DFT results

The (112̄0) face of MgHgZn₂S₄ (P3m1, #156) (t_film = 3.9 Å) was studied in HSE06@PBE, where its computed smallest direct gap equals 3.485 eV.

Within HSE06@PBE, a sheet of alpha-GeSe (Pnma) (4 layers) is found to have a computed smallest direct gap of 1.405 eV. Measurements on GeSe (Pnma) find a smallest direct gap of 1.52 eV (nanostructure, 4 layers, diffuse reflectance).

Within HSE06@PBE, a two-dimensional (2D) nanosheet of NbSeSBr₂ (C2/m, #12) (number of layers: 1) is found to have a computed smallest direct gap of 2.049 eV.

Within PBEsol+D3(BJ), Si3As3N (P63/m) is found to have a computed smallest direct gap of 1.190 eV.

The (010) surface of Sn2Ge4Se3Te3 (Cm) (6.3 Å film) was studied in DFT (PBEsol), where its computed smallest direct gap equals 0.757 eV.

A two-dimensional (2D) nanosheet of Mo₂SSe₃ (C2/m, #12) (2L) was studied in PBE0@PBE, where its computed smallest direct gap equals 2.572 eV.

Cd₂STe (P3m1, #156) was studied in DFT (PBE) (remark: doubtful: the gap is so narrow that the bands may be crossed or inverted), where its computed smallest direct gap equals 0.122 eV.

A two-dimensional (2D) nanosheet of Ge₄H (outermost H replaced by Br) was studied in hybrid DFT (HSE06), where its computed smallest direct gap equals 0.841 eV.